KEuHfNbO6 in P42/mmc
functional: SevenNet-0 (machine-learned potential)
B_0: 166 GPa

Ba2TiSnO6 in P4/mmm, under an applied pressure of 9 GPa
functional: SevenNet-l3i5 (machine-learned potential)
atomic volume: 13.2 A^3/atom

ordered WS1.5Se0.5 in P3m1
functional: DFT-LDA
atomic volume: 17.6 A^3/atom

Co6AgNi in P-6m2
functional: PET-OMat-S (machine-learned potential)
lowest zone-center optical phonon frequency (negative if imaginary): 97.40 1/cm

rhombohedral cadmium metastannate
functional: DFT-LDA
E_form: -1.60 eV/atom

Ge2P2Te, ultrathin sheet
functional: MACE-MPA-0 (machine-learned potential)
lowest zone-center optical phonon frequency (negative if imaginary): 18.94 1/cm

ScGa3O6 in Cm, (001) in-plane biaxial strain of +0.8%
functional: GGA-PBEsol
distance from scandium to the furthest atom in its first coordination sphere: 2.352 angstrom
strain perpendicular to the (001) plane: -0.670 %

Fe2PtPdNi8 in P2/m, (001) in-plane biaxial strain of +3%
functional: GGA-PBEsol
net magnetization: 0.98 μB per atom

PZT 50/50 (Pb2ZrTiO6) in Amm2
functional: DFT-LDA
E_form: -2.74 eV/atom

Bi3SbTe6 in Pm, uniaxial ε_[100] = +2.4%, ε_⊥ = 0
functional: r²SCAN+D3(BJ)
mean nearest-neighbour distance: 3.070 angstrom
shortest center-to-vertex distance in the Sb coordination polyhedron: 2.970 angstrom
distance from antimony to the furthest atom in its first coordination sphere: 3.284 angstrom

CuSrH3 in Pm-3m
functional: GGA-PBEsol
B_0: 76 GPa

magnesium tin nitride (MgSnN2) in R3m, +3% axial strain in the [0001] direction
functional: HSE
calculated minimum direct band gap: 0.562 eV
experimental value: unstrained MgSnN2 (alloy, Fm-3m): band gap 2.3 eV

body-centered tetragonal indium
functional: PET-OMat-S (machine-learned potential)
remark: doubtful: it relaxed to a cell whose proportions differ from the given one's by over 8%
atomic volume: 27.7 A^3/atom
experimental value: volume 26.14 Å³/atom (diffraction)

In3NSb2 in Immm, under an applied pressure of 1.5 GPa
functional: PBE+D3(BJ)
distance from indium to the furthest atom in its first coordination sphere: 2.690 angstrom
ΔV/V_0: -2.733 %

YNiC2 in Amm2, -3% biaxial strain in the (001) plane
functional: PET-OMAD-S (machine-learned potential)
atomic volume: 11.4 A^3/atom

Ir3Si in Pm-3m, at the lattice parameters of Ni3Si
functional: GGA-PBE
remark: without LO-TO splitting
top zone-centre optical mode: 407 1/cm

CaIn2 in Fd-3m
functional: GGA-PBEsol
atomic volume: 26.3 A^3/atom

HfMoN2 in Pnnm
functional: GGA-PBEsol
density of states N(E) averaged over approximately E_F ± 0.2 eV: 0.424 states/eV per atom

Sr2VNbO6 in P4/mmm
functional: PET-OMat-S (machine-learned potential)
C44: 78.12 GPa

TiReGe in P-62m, uniaxial ε_[11-20] = +2%, ε_⊥ = 0
functional: GGA-PBE
density of states N(E) averaged over approximately E_F ± 0.2 eV: 0.241 states/eV per atom
strain-induced change in total energy: 6.204 meV/atom
uniaxial stress σ (positive in tension): 6.547 GPa

Mg3Al2N4 in C2/c, +1.2% uniaxial strain along [100]
functional: r²SCAN
electron effective mass m*: 0.29 m₀

ScIn2GaN4 in Cm
functional: SevenNet-0 (machine-learned potential)
atomic volume: 14.6 A^3/atom

Nb3AlC2 in P63/mmc, +2% (0001) biaxial strain, out-of-plane dimension fixed
functional: optB88-vdW
density of states N(E) averaged over approximately E_F ± 0.4 eV: 0.357 states/eV per atom

BiMn2SbO6 in Cmcm
functional: r²SCAN
maximum spin magnetic moment on a single atom: 4.480 Bohr magnetons

ZnCr2O4 in Fd-3m, no spin
functional: PBEsol+U
remark: doubtful: it includes the strain energy of another functional's geometry
energy relative to the FM-initialized state: 3023 meV per Cr atom

tungsten disulphide (WS2) in P42/mnm
functional: DFT-LDA
density of states N(E) averaged over approximately E_F ± 0.2 eV: 0.534 states/eV per atom

GaAl2PAs2 in P3m1
functional: revPBE+D3(BJ)
calculated energy gap: 1.22 eV

Ba2Mn7F18 in P-1
functional: PBE+U
net magnetization: 0.18 μB per atom

In2GaAlO6 in R3
functional: DFT-LDA
remark: doubtful
hole effective mass m_h* harmonically averaged over directions: 1.868 m₀

TiW2ZrSi4 in Pmm2, on the lattice of TiW2NbSi4
functional: DFT-LDA
density of states N(E) averaged over approximately E_F ± 0.2 eV: 0.465 states/eV per atom

niobium dioxide (NbO2) in I41/amd, -1.5% (001) biaxial strain, out-of-plane dimension fixed
functional: r²SCAN
mean nearest-neighbour distance: 1.977 angstrom
shortest center-to-vertex distance in the O coordination polyhedron: 1.977 angstrom
distance from oxygen to the furthest atom in its first coordination sphere: 2.159 angstrom

CsP4F13 in I-4, -0.75% axial strain in the [001] direction
functional: GGA-PBE
strain-induced change in total energy: 0.109 meV/atom
uniaxial stress σ (positive in tension): -0.053 GPa